Calculated properties

| Formula | Space group | System | experiment | Method | Volume [Å³/atom] |
|---|---|---|---|---|---|
| HfNb | Pm-3m | - | - | PET-OMAD-S (machine-learned potential) | 19.2 |
| ordered In0.25Ga0.25Al0.5As0.25P0.5Sb0.25 | #6 | - | - | PET-MAD-S 1.6 (machine-learned potential) | 24.4 |
| W3MoGe3Si5 | Cm | +1.6% uniaxial strain along [001] | - | CHGNet 0.3.0 (machine-learned potential) | 14.6 |
| V2MoS6 | P42/mnm | at 15 GPa | - | PBEsol | 15.5 |
| ordered Ga0.75Al0.25As0.75Sb0.25 | #8 | +0.8% uniaxial strain along [001] | - | PBEsol | 24.3 |
| TiCuAl4 | Amm2 | +1% biaxial strain in the (001) plane | - | CHGNet 0.3.0 (machine-learned potential) | 15.1 |
| YSb (yttrium antimonide) | #194 | - | YSb (Fm-3m): volume 29.28 Å³/atom (diffraction) | r²SCAN | 30.8 |
| Hf3NbO8 (hafnium niobium oxide) | #121 | - | - | PBEsol | 10.8 |